Relaxed structures from a DFT study of Ni on Y's site in Y2O3 (Ia-3)

They can include metastable forms and reference structures, such as a clean host or a free molecule. Learned potentials proposed many of the starting structures, and made any amorphous part.

A periodic cell (NiO48Y31, net moment 3 μB), relaxed in DD-RSH-CAM with forces of up to 0.13 eV/Å left:
80
Lattice="0 0 -10.6087 0 10.6087 0 10.6087 0 0" pbc="T T T"
Ni -0.001 0.003 -10.608
Y 8.009 2.235 -10.582
Y 2.627 2.981 -10.573
O 9.259 9.317 -9.73
O 3.849 1.392 -9.566
O 6.808 3.914 -9.56
O 1.481 6.73 -9.577
O 9.688 1.389 -9.283
O 1.308 9.716 -9.258
O 1.044 3.855 -9.217
O 6.359 6.81 -9.241
O 4.207 9.138 -9.231
O 6.72 1.034 -9.125
O 3.915 4.258 -9.122
O 9.228 6.406 -9.141
Y 0.02 8.018 -8.383
Y 5.32 2.659 -8.313
Y 2.98 0.033 -7.983
Y 2.295 5.328 -7.952
Y 7.612 5.322 -7.967
Y 8.377 10.598 -8.015
Y 0.026 2.631 -7.627
Y 5.292 7.968 -7.618
O 1.39 1.045 -6.759
O 9.234 4.25 -6.81
O 3.917 6.362 -6.786
O 6.697 9.564 -6.813
O 4.254 1.49 -6.69
O 6.361 3.827 -6.694
O 1.045 6.816 -6.703
O 9.573 9.131 -6.737
O 9.133 1.381 -6.393
O 1.49 3.922 -6.352
O 6.779 6.693 -6.362
O 3.8 9.235 -6.365
Y 10.606 0.001 -5.306
Y 2.654 2.296 -5.284
Y 7.966 2.996 -5.314
Y 5.302 5.303 -5.308
Y 10.606 5.305 -5.308
Y 2.642 7.611 -5.297
Y 7.953 8.312 -5.332
Y 5.302 10.607 -5.306
O 6.805 1.372 -4.251
O 9.115 6.686 -4.26
O 3.826 3.915 -4.25
O 1.472 9.228 -4.224
O 1.034 1.478 -3.875
O 9.563 3.794 -3.911
O 4.248 6.78 -3.92
O 6.354 9.117 -3.923
O 9.216 9.561 -3.853
O 3.909 1.046 -3.799
O 6.689 4.248 -3.83
O 1.372 6.355 -3.806
Y 5.317 2.641 -2.996
Y 10.584 7.976 -2.987
Y 8.311 5.278 -2.661
Y 2.228 0.006 -2.599
Y 2.994 5.288 -2.646
Y 7.627 10.578 -2.631
Y 5.283 7.951 -2.3
Y 10.583 2.59 -2.231
O 1.379 4.2 -1.474
O 6.692 6.353 -1.493
O 3.888 9.576 -1.487
O 9.298 0.891 -1.353
O 6.398 1.47 -1.382
O 4.245 3.797 -1.373
O 9.559 6.755 -1.397
O 0.922 9.215 -1.333
O 3.799 6.694 -1.052
O 9.126 3.878 -1.034
O 6.759 9.216 -1.049
O 1.348 1.292 -0.884
Y 0 5.305 -0.004
Y 5.304 5.303 -0.004
Y 7.978 7.628 -0.037
Y 2.596 8.372 -0.035
Y 5.304 10.607 -0.002
